First-principles data

## InGeO3 (P-31m)
r²SCANh results
calculated largest gap near E_F: 2.621 eV
calculated gap between the highest occupied and lowest unoccupied levels: 2.621 eV

## ZrTiGe4O12 (C2), neutral Ti interstitial, 36-atom cell
hybrid DFT (HSE06) results
calculated largest gap near E_F: 2.849 eV
calculated gap between the highest occupied and lowest unoccupied levels: 2.849 eV
maximum local spin moment: 0.726 μB

## InAl5As5Sb (#8), neutral aluminum monovacancy (V_Al) (site 4 of 5), 36 atoms per supercell
HISS results
calculated largest gap near E_F: 1.024 eV

## CdZn3Se4 (Pmm2), In substituting for Zn (site 2 of 2), 1 in 12
optB88-vdW results
calculated largest gap near E_F: 0.690 eV
calculated gap between the highest occupied and lowest unoccupied levels: 0.000 eV
experiment: CdZn3Se4 (alloy, F-43m): band gap 2.46 eV (film, 15 K, photoluminescence)

## ZrMo2O8 (C2/c), Sc substituting for Zr, 1 in 4
HSE12 results
calculated largest gap near E_F: 4.057 eV
calculated gap between the highest occupied and lowest unoccupied levels: 0.179 eV
total spin magnetic moment of the cell: 1 μB
maximum local spin moment: 0.321 μB

## Zn2TiO4 (P4322), Se substituting for Zn (6-fold site), 1 in 8
DFT (r2SCAN) results
calculated largest gap near E_F: 1.429 eV
calculated gap between the highest occupied and lowest unoccupied levels: 0.815 eV
experiment: undoped Zn2TiO4 (cubic inverse spinel, Fd-3m): optical gap 3.44 eV (direct Tauc plot, phase assigned within multiphase powder, diffuse reflectance Tauc plot)

## hafnium silicate (#141), neutral oxygen monovacancy (V_O), 36 atoms per supercell
DFT (PBEsol) results
calculated largest gap near E_F: 3.111 eV
calculated gap between the highest occupied and lowest unoccupied levels: 3.111 eV
experiment: undoped HfSiO4 (amorphous): band gap 6.0 eV

## In2GaAl3Sb6 (#6), neutral oxygen at an interstitial site (O_i), 24 atoms per supercell
r²SCAN+rVV10 results
calculated largest gap near E_F: 0.822 eV
calculated gap between the highest occupied and lowest unoccupied levels: 0.822 eV

## Ag2SeO3 (P21/c), Sb substituting for Se, 1 in 8
DD-r²SCANH results
remark: doubtful
calculated largest gap near E_F: 2.315 eV
experiment: undoped Ag2SeO3 (P21/c): band gap 3.72 eV (powder, diffuse reflectance)

## Zn3STe2 (C222), neutral Te-on-Zn antisite (next to 2 S and 2 Te), 24-atom cell
hybrid DFT (HSE06) results
calculated largest gap near E_F: 0.941 eV
calculated gap between the highest occupied and lowest unoccupied levels: 0.941 eV

## Mg2CdZnS4 (#156)
DFT (r2SCAN) results
calculated largest gap near E_F: 2.222 eV
calculated gap between the highest occupied and lowest unoccupied levels: 2.222 eV

## rutile tin dioxide, chromium atom occupying a tin lattice site (Cr_Sn), 1-in-8 replacement
hybrid DFT (HSE06) results
remark: doubtful
calculated largest gap near E_F: 2.248 eV
experiment: undoped SnO2 (rutile, P42/mnm): band gap 3.5 eV